Computed values

BaLa2MgO5 (I4/mcm)
functional: G0W0 from r2SCAN
theoretical excess of the least direct gap over the band gap by G0W0, before the exciton: 0.00 eV

Bi2GeTe4 (R-3m), start: r²SCAN
functional: G0W0 from r2SCAN
least direct gap by G0W0 from r2SCAN: 0.74 eV
excess of the least direct gap over the band gap by G0W0 from r2SCAN: 0.00 eV
expt.: band gap = 0.2 eV (0 K)

Ruddlesden-Popper Ca3O7Ti2
functional: r2SCAN+rVV10
volume: 11.8 Å³/atom

B4SmTa (P6/mmm)
functional: r2SCAN+rVV10
density: 9.78 g/cm³
energy above competing phases: -19 meV/atom
states at Fermi level: 0.12 per eV per atom

Ta8Sn (I4/mmm), (301) surface
functional: r2SCAN
work function: 4.68 eV

(-321) Ni7Ta3 surface (P-1), without spin polarization
functional: r2SCAN
work function: 4.74 eV

Mn2Fe7 (P-3m1), double counting: fixed, kelvin: 600
functional: r2SCAN+DMFT at 600 K with a fixed double counting, paramagnetic
paramagnet's gap by DMFT: 0.0 eV
paramagnet's largest lasting local moment along one axis by DMFT: 2.65 μB
largest instantaneous local moment along one axis by DMFT: 3.11 μB

(31-1) IrMn3Sc2 surface (C2/m)
functional: r2SCAN
surface energy: 1.80 J/m2

Ba3HfO15Ta4 (Pc)
functional: r2SCAN+rVV10
density: 8.05 g/cm³
energy above competing phases: 7 meV/atom
cohesive energy: 7.30 eV/atom

TiTe5 (Cmcm)
functional: optB86b-vdW
density: 6.04 g/cm³
energy above competing phases: 6 meV/atom
states at Fermi level: 0.21 per eV per atom

orthorhombic copper metagermanate
functional: r2SCAN+U+rVV10
net magnetic moment: 0.00 μB/atom

Ni2Ga3 (P-3m1)
functional: r2SCAN
volume: 13.6 Å³/atom
expt.: volume = 13.89 Å³/atom (diffraction)

orthorhombic ZnSiN2 (Pna21), (320) surface
functional: r2SCAN
remark: may be polar
surface energy: 2.36 J/m2

O5Sc2Sn (Cmcm)
functional: r2SCAN
net magnetic moment: 0.00 μB/atom

BaHfN2 (P4/nmm)
functional: G0W0 from r2SCAN (with r2SCAN's spin-orbit coupling added)
theoretical least direct gap by G0W0 with spin-orbit coupling: 2.43 eV
theoretical excess of the least direct gap over the band gap by G0W0 with spin-orbit coupling: 0.00 eV

Ag16Mg7O32Po (I-4)
functional: PBEsol
volume: 11.5 Å³/atom

Ca7CoO32Zr12 (Cm)
functional: r2SCAN
density: 4.40 g/cm³
energy above competing phases: 93 meV/atom
cohesive energy: 6.89 eV/atom

Bi24O41V2 (P222), cobalt replacing bismuth (Co(Bi))
functional: r2SCAN, against HSE06's band edges
defect's donor level, below the conduction-band bottom: 2.18 eV
defect's acceptor level, above the valence-band top: 1.85 eV
defect's deepest level, from the nearer band edge: 0.95 eV
defect's classical barrier to capture: 0.03 eV

Ag16Cd7O32RuSi8 (P1)
functional: r2SCAN
remark: the magnetic order is undecided
largest atomic moment: 1.24 μB
magnetisation: 0.03 T
lead of parallel spins over the best other order: -1 meV per magnetic atom

KH2AsO4 (Fdd2)
functional: r2SCAN+rVV10
density: 2.95 g/cm³
energy above competing phases: -28 meV/atom
cohesive energy: 4.01 eV/atom
expt.: KH2AsO4 (I-42d): density = 2.87 g/cm³ (single crystal)

Br8Cs2Hg2Ni (C2/m)
functional: r2SCAN+rVV10
formation energy: -1.00 eV/atom

IrO4Sr (C2/c)
functional: HSE06
theoretical band gap: 1.92 eV

CoMoC2O4N2H8 (P21/c)
functional: r2SCAN+rVV10
shear modulus: 12 GPa
Young's modulus: 30 GPa

rock salt calcium monotelluride (Fm-3m)
functional: derived from HSE06, and from the study of doping limits (r2SCAN, against HSE06's band edges)
span between the two doping limits: 3.95 eV